{"compound": "bcc indium", "lab value": "In (I4/mmm): density = 7.362 g/cm³ (printed as specific gravity)", "method": "DFT (PBE)", "lattice parameter along the a axis [angstrom]": 3.823, "density [g/cm³]": 6.826, "⟨d_NN⟩ [angstrom]": 3.311, "average bond length from In to its 8 closest atoms [angstrom]": 3.311}
{"compound": "orthorhombic Zn2Mg3O5", "space_group": "Immm, no. 71", "system": "Ga dopant on a Zn site (GaZn), on 1 of 10 sublattice sites", "method": "DFT (PBE)", "lattice parameter along the a axis [angstrom]": 3.047, "b lattice parameter [angstrom]": 4.297, "cell parameter along the c axis [angstrom]": 15.20, "mean dopant-site bond length (CN = 6) [angstrom]": 2.077, "lattice volume change on a per-atom basis [%]": 1.104}
{"compound": "TaMoN2", "space_group": "P-3m1", "method": "DFT (PBEsol)", "lattice parameter along the a axis [angstrom]": 2.863, "cell parameter along the c axis [angstrom]": 5.735, "density [g/cm³]": 12.44, "⟨d_NN⟩ [angstrom]": 2.183, "min. internuclear distance [angstrom]": 2.179}
{"compound": "rhombohedral GaScN2", "space_group": "R-3m, no. 166", "system": "O dopant on a N site (ON), on 1 of 14 sublattice sites", "method": "DFT-LDA", "lattice parameter along the a axis [angstrom]": 3.072, "cell parameter along the c axis [angstrom]": 14.74, "mean dopant-site bond length (CN = 6) [angstrom]": 2.221, "lattice volume change on a per-atom basis [%]": 0.012}
{"compound": "tetragonal PtSrGe3", "space_group": "I4mm, no. 107", "system": "Ca dopant on a Sr site (CaSr), 20% Ca-doped", "method": "DFT (PBEsol)", "lattice parameter along the a axis [angstrom]": 4.460, "cell parameter along the c axis [angstrom]": 10.12, "mean dopant-site bond length (CN = 17) [angstrom]": 3.382, "lattice volume change on a per-atom basis [%]": -0.697}
{"compound": "InP3", "space_group": "R-3m", "system": "As substituting for P, 8.33% As", "method": "DFT (r2SCAN)", "lattice parameter along the a axis [angstrom]": 7.514, "cell parameter along the c axis [angstrom]": 10.13, "mean dopant-site bond length (CN = 2) [angstrom]": 2.321, "lattice volume change on a per-atom basis [%]": 1.210}
{"compound": "monoclinic Al2Ga2InAs5", "space_group": "Cm, no. 8", "system": "Si dopant on a Ga site (SiGa) (site 1 of 2), on 1 of 6 sublattice sites", "method": "DFT (PBEsol)", "lattice parameter along the a axis [angstrom]": 7.071, "b lattice parameter [angstrom]": 4.070, "cell parameter along the c axis [angstrom]": 16.73, "mean dopant-site bond length (CN = 4) [angstrom]": 2.416, "lattice volume change on a per-atom basis [%]": 0.041}
{"compound": "tetragonal Ca2H2ClBr", "space_group": "P4mm, no. 99", "system": "Se dopant on a Cl site (SeCl), on 1 of 4 sublattice sites", "method": "PBE+D3(BJ)", "lattice parameter along the a axis [angstrom]": 3.841, "cell parameter along the c axis [angstrom]": 7.167, "mean dopant-site bond length (CN = 8) [angstrom]": 2.913, "lattice volume change on a per-atom basis [%]": 0.687}
{"compound": "trigonal Bi4TeSe", "space_group": "P-3m1, no. 164", "system": "Br dopant on a Te site (BrTe), 25% Br-doped", "method": "DFT (PBEsol)", "lattice parameter along the a axis [angstrom]": 4.285, "cell parameter along the c axis [angstrom]": 24.15, "mean dopant-site bond length (CN = 6) [angstrom]": 3.397, "lattice volume change on a per-atom basis [%]": 1.045}
{"compound": "tetragonal CuZrSi2", "space_group": "P4/nmm, no. 129", "system": "Ta dopant on a Zr site (TaZr), 12.5% Ta-doped", "method": "DFT (r2SCAN)", "lattice parameter along the a axis [angstrom]": 3.672, "cell parameter along the c axis [angstrom]": 9.044, "mean dopant-site bond length (CN = 12) [angstrom]": 2.826, "lattice volume change on a per-atom basis [%]": -1.502}
{"compound": "orthorhombic NbTi4N5", "space_group": "Immm, no. 71", "method": "DFT (PBE)", "lattice parameter along the a axis [angstrom]": 3.027, "b lattice parameter [angstrom]": 4.290, "cell parameter along the c axis [angstrom]": 15.17, "density [g/cm³]": 5.975, "⟨d_NN⟩ [angstrom]": 2.126, "min. internuclear distance [angstrom]": 2.112}
{"compound": "monoclinic GaInO3", "method": "DFT (PBEsol)", "lattice parameter along the a axis [angstrom]": 12.99, "b lattice parameter [angstrom]": 3.232, "cell parameter along the c axis [angstrom]": 6.014, "density [g/cm³]": 6.249, "⟨d_NN⟩ [angstrom]": 1.902, "cell angle beta (conventional cell) [deg]": 101.8}
{"compound": "WMo3N4", "space_group": "P-3m1", "method": "DFT-LDA", "lattice parameter along the a axis [angstrom]": 2.821, "cell parameter along the c axis [angstrom]": 11.31}
{"compound": "monoclinic SnPb4Te5", "space_group": "C2/m, no. 12", "method": "DFT (r2SCAN)", "lattice parameter along the a axis [angstrom]": 7.964, "b lattice parameter [angstrom]": 4.597, "cell parameter along the c axis [angstrom]": 18.98}
{"compound": "orthorhombic InScY2N4", "space_group": "Pmmm, no. 47", "method": "DFT (PBE)", "lattice parameter along the a axis [angstrom]": 3.390, "b lattice parameter [angstrom]": 4.755, "cell parameter along the c axis [angstrom]": 6.759}
{"compound": "4H-silicon carbide", "system": "N dopant on a C site (NC) (site 2 of 2), 6.25% N-doped", "method": "DFT (r2SCAN)", "lattice parameter along the a axis [angstrom]": 3.073, "cell parameter along the c axis [angstrom]": 10.05, "mean dopant-site bond length (CN = 4) [angstrom]": 1.919, "lattice volume change on a per-atom basis [%]": -0.527}
{"compound": "trigonal Sn3STe2", "space_group": "P-3m1, no. 164", "system": "I dopant on a Te site (ITe), on 1 of 8 sublattice sites", "method": "DFT (PBEsol)", "lattice parameter along the a axis [angstrom]": 4.365, "cell parameter along the c axis [angstrom]": 10.50, "mean dopant-site bond length (CN = 6) [angstrom]": 3.259, "lattice volume change on a per-atom basis [%]": 2.139}
{"compound": "monoclinic barium carbonate", "space_group": "C2/m, no. 12", "method": "DFT (PBEsol)", "lattice parameter along the a axis [angstrom]": 7.359, "b lattice parameter [angstrom]": 5.259, "cell parameter along the c axis [angstrom]": 8.739, "cell angle beta (conventional cell) [deg]": 113.8}
{"compound": "Ti3CN2", "space_group": "P-3m1", "method": "DFT (r2SCAN)", "lattice parameter along the a axis [angstrom]": 3.020, "cell parameter along the c axis [angstrom]": 7.398}
{"compound": "α-quartz germanium oxide", "lab value": "a = 4.987, c = 5.652 Å (alpha-quartz type, 300 K, diffraction), density = 4.28 g/cm³ (hexagonal quartz-like)", "method": "DFT (PBEsol)", "lattice parameter along the a axis [angstrom]": 4.988, "cell parameter along the c axis [angstrom]": 5.691, "density [g/cm³]": 4.251, "⟨d_NN⟩ [angstrom]": 1.752, "average bond length from Ge to its 4 closest atoms [angstrom]": 1.755}
{"compound": "MoTaSe2S2", "space_group": "P-6m2", "method": "PBE+D3(BJ)", "lattice parameter along the a axis [angstrom]": 3.285, "cell parameter along the c axis [angstrom]": 12.36}
{"compound": "trigonal Al4TeSe2S", "space_group": "P3m1, no. 156", "system": "Sn dopant on an Al site (SnAl) (site 4 of 4), (0001) biaxial strain ε_∥ = +0.75% (ordered-cell indexing), 25% Sn", "method": "PBE+D3(BJ)", "lattice parameter along the a axis [angstrom]": 3.799, "cell parameter along the c axis [angstrom]": 16.33, "mean dopant-site bond length (CN = 4) [angstrom]": 2.695, "lattice volume change on a per-atom basis [%]": 0.525}
{"compound": "trigonal GaInPSb", "space_group": "P3m1, no. 156", "method": "DFT (PBEsol)", "lattice parameter along the a axis [angstrom]": 4.199, "cell parameter along the c axis [angstrom]": 7.068, "density [g/cm³]": 5.190, "⟨d_NN⟩ [angstrom]": 2.551, "min. internuclear distance [angstrom]": 2.504}
{"compound": "Bi2ScSbTe6", "system": "2D sheet", "method": "DFT (PBEsol)", "lattice parameter along the a axis [angstrom]": 4.241, "b lattice parameter [angstrom]": 7.420, "thickness d from the bottommost to the topmost atom [angstrom]": 7.344}